{"formula": "Ga3Cu3SeS5", "sg": "P31m", "xc": "HISS", "calculated bandgap [eV]": 1.40}
{"formula": "full-Heusler MnRh2Si", "xc": "OFR2", "calculated bandgap [eV]": 0.00}
{"formula": "SrCaRu2O6", "sg": "C2/m", "xc": "r²SCAN", "calculated bandgap [eV]": 0.00}
{"formula": "Ru3Co", "sg": "Immm", "case": "on the lattice of Fe3Co", "xc": "r²SCAN", "mean density of states in a window of roughly ±0.2 eV centred on E_F [states/eV per atom]": 0.971, "Fermi velocity averaged over the Fermi surface [10⁵ m/s]": 3.676, "spin polarisation near the Fermi level [%]": 0.40, "highest spin moment of any atom [Bohr magnetons]": 1.891}
{"formula": "LaAu", "sg": "R-3m", "xc": "PBEsol", "formation enthalpy [eV atom⁻¹]": -0.64}
{"formula": "Mg2GaO4", "sg": "I4/mmm", "xc": "r²SCAN", "mean density of states in a window of roughly ±0.2 eV centred on E_F [states/eV per atom]": 0.674}
{"formula": "Sn5Si8C", "sg": "R3m", "xc": "PBEsol", "V/N [Å³/atom]": 23.3}
{"formula": "BaPbTi2O6", "sg": "Amm2", "xc": "r²SCAN", "effective mass of electrons [m₀]": 0.84}
{"formula": "Fe2Pd", "sg": "P-3m1", "xc": "HSE12", "mean density of states in a window of roughly ±0.2 eV centred on E_F [states/eV per atom]": 0.333, "spin polarisation near the Fermi level [%]": -25.77, "highest spin moment of any atom [Bohr magnetons]": 3.513}
{"formula": "Fe3Pd2Pt4Ni3", "sg": "P2/m", "xc": "EAM (force field)", "Hill shear modulus [GPa]": 54.21, "Young's modulus (Voigt–Reuss–Hill average) [GPa]": 149.2, "Hill-averaged Poisson ratio": 0.377, "aggregate compressional wave velocity V_P [km/s]": 4.357, "aggregate shear-wave velocity V_S [km/s]": 1.938, "Debye temperature from elastic wave velocities [K]": 278.2}
{"formula": "WPO4F", "sg": "C2/c", "case": "+2% biaxial strain in the (001) plane", "xc": "r²SCAN", "lattice constant a [Å]": 7.186, "lattice parameter b [Å]": 8.055, "unit-cell parameter c [Å]": 7.369, "crystallographic density D_x [g/cm^3]": 5.193, "average nearest-neighbor distance [Å]": 1.668, "shortest W–neighbor distance in the first coordination shell [Å]": 1.998}
{"formula": "Ti4Si2CN", "sg": "P-3m1", "xc": "HSE12s", "mean density of states in a window of roughly ±0.2 eV centred on E_F [states/eV per atom]": 0.292, "Hill shear modulus [GPa]": 142.9, "Young's modulus (Voigt–Reuss–Hill average) [GPa]": 346.2, "single-crystal elastic constant C11 [GPa]": 356.1, "single-crystal elastic constant C12 [GPa]": 100.4, "single-crystal elastic constant C13 [GPa]": 122.0}
{"formula": "K5CuBi2", "sg": "R-3m", "xc": "SCAN", "remark": "doubtful: it includes the strain energy of another functional's geometry", "formation enthalpy [eV atom⁻¹]": -0.38}
{"formula": "Ba2PbTe3", "sg": "P-3m1", "case": "+2% biaxial strain in the (0001) plane", "xc": "PBEsol", "remark": "doubtful: two programs disagree under PBEsol", "hole effective mass (harmonic mean over directions) [m₀]": 1.387}
{"formula": "Mg3PN3", "sg": "P63/mmc", "case": "at 1.5 GPa", "xc": "SCAN", "calculated bandgap [eV]": 0.00}
{"formula": "cubic BaTiO3", "sg": "Pm-3m", "xc": "PBEsol", "crystallographic density D_x [g/cm^3]": 6.189, "average nearest-neighbor distance [Å]": 2.149, "lattice constant a [Å]": 3.970, "avg. NN distance at the Ti site (6 neighbors) [Å]": 1.985, "observed": "density 6 g/cm³ (cubic perovskite), a = 4.01 Å (cubic perovskite, just above 120 C)"}
{"formula": "Sc7Fe2Te2", "sg": "Imm2", "xc": "PET-OMat-S (machine-learned potential)", "softest optical mode frequency at q = 0 (negative if unstable) [cm^-1]": 59.01}
{"formula": "In5Al3P4Sb4", "sg": "R3m", "case": "-0.8% biaxial strain in the (0001) plane", "xc": "PET-OMat-S+D3(BJ) (machine-learned potential)", "E(ε) − E(0) [meV per atom]": 1.144, "average in-plane stress (tensile positive) [GPa]": -0.832}
{"formula": "WCo2Ni", "sg": "I4/mmm", "case": "at 5 GPa", "xc": "vdW-DF2", "mean density of states in a window of roughly ±0.4 eV centred on E_F [states/eV per atom]": 0.995, "highest spin moment of any atom [Bohr magnetons]": 0.486}
{"formula": "SO2", "sg": "Aea2", "xc": "HSE06+D3", "V/N [Å³/atom]": 19.0, "observed": "volume 18.45 Å³/atom (143 K, diffraction)"}
{"formula": "C6FI2N3O6", "sg": "C2", "case": "-1% uniaxial strain along [001]", "xc": "HSE06+D3", "calculated bandgap [eV]": 3.11}
{"formula": "VSn3S5Se3", "sg": "Cm", "xc": "HSE06", "net magnetic moment μ [Bohr magnetons per atom]": 0.08}
{"formula": "LaPtAlGe", "sg": "Cmcm", "case": "-2% uniaxial strain along [010]", "xc": "r²SCAN", "lattice constant a [Å]": 4.364, "lattice parameter b [Å]": 17.62, "unit-cell parameter c [Å]": 4.362, "crystallographic density D_x [g/cm^3]": 8.585, "average nearest-neighbor distance [Å]": 2.675, "shortest Ge–neighbor distance in the first coordination shell [Å]": 2.443}
{"formula": "L10 AuCu", "sg": "P4/mmm", "case": "+1.6% uniaxial strain along [110], other dimensions held", "xc": "HSE06", "remark": "doubtful", "Fermi velocity averaged over the Fermi surface [10⁵ m/s]": 11.02}